Simulation summary

Within r²SCAN+rVV10, SrSb (P63/mmc) is found to have a V/N of 36.8 Å3/atom.

Within r2SCAN meta-GGA, ZnHgS₂ (No. 122) is found to have a V/N of 22.5 Å3/atom.

Within r2SCAN meta-GGA, Ce₂N₂S (No. 164) is found to have a V/N of 17.8 Å3/atom.

Within r2SCAN meta-GGA, Ca₄Rb₃F₁₂ (No. 204) is found to have a V/N of 18.7 Å3/atom.

SrLa2Co (P-3m1) was studied in r2SCAN meta-GGA, where its V/N equals 36.6 Å3/atom.

BeSeO₃ (No. 61) was studied in r2SCAN meta-GGA, where its V/N equals 12.1 Å3/atom.

GdCmS₃ (No. 62) was studied in r2SCAN meta-GGA, where its V/N equals 22.6 Å3/atom.

SrCaGa (Pnma) was studied in r2SCAN meta-GGA, where its V/N equals 33.1 Å3/atom.

Within r2SCAN meta-GGA, RuSnSbO₆ (No. 102) is found to have a V/N of 11.6 Å3/atom.

RaLi₄N₂ (No. 141) was studied in r2SCAN meta-GGA, where its V/N equals 15.4 Å3/atom.

TbNd₂Tl₃Te₆ (No. 12) was studied in r²SCAN+rVV10, where its V/N equals 35.3 Å3/atom.

Au₃SbS₃ (No. 161) was studied in r2SCAN meta-GGA, where its V/N equals 22.9 Å3/atom.

Within r²SCAN+U, HfCeF₇ (No. 4) is found to have a V/N of 17.0 Å3/atom.

Experiment gives Mo4YbK5O16 (C2/c) a volume of 16.53 Å³/atom (diffraction). Within r2SCAN meta-GGA, Mo₄YbK₅O₁₆ (No. 15) is found to have a V/N of 16.6 Å3/atom.

SnEuSbO₆ (No. 149) was studied in r2SCAN meta-GGA, where its V/N equals 13.5 Å3/atom.

Pd₅TiSc₄ (No. 123) was studied in r2SCAN meta-GGA, where its V/N equals 17.5 Å3/atom.

Ca3Am2Sb3O14 (C2/m) was studied in r2SCAN meta-GGA, where its V/N equals 13.2 Å3/atom.

Within r²SCAN+rVV10, AgK₂Br₄ (No. 123) is found to have a V/N of 32.9 Å3/atom.

Rb4P2O7 (P63/mmc) was studied in r2SCAN meta-GGA, where its V/N equals 19.2 Å3/atom.

Within r²SCAN+rVV10, GaHSe (Cm) is found to have a V/N of 21.2 Å3/atom.

Within r²SCAN+rVV10, Bi₂AuLa (No. 139) is found to have a V/N of 27.7 Å3/atom.

Within r²SCAN+rVV10, Nb₃Cu₂S₆ (No. 156) is found to have a V/N of 17.3 Å3/atom.

Co₂Zr₇Se₂ (No. 44) was studied in r2SCAN meta-GGA, where its V/N equals 19.6 Å3/atom.

Within r²SCAN+rVV10, Cu₂Li₂CsBr₆ (No. 2) is found to have a V/N of 26.5 Å3/atom.